Calculations on wolframite-type manganese molybdate (#13) with PBEsol (remark: not the ground state) yield a cell volume per atom of 11 Å³ per atom. When MnMoO4 (C2/m) is measured, the volume is 14.23 Å³/atom (diffraction).
With r2SCAN, we obtain for YNbCN (#187) a theoretical density of 6.770 g/cm3, a mean distance to the closest neighbouring atom of 2.302 Å, a lattice constant a of 3.239 Å, a cell parameter along the c axis of 11.22 Å and an avg. NN distance at the Y site (6 neighbors) of 2.415 Å.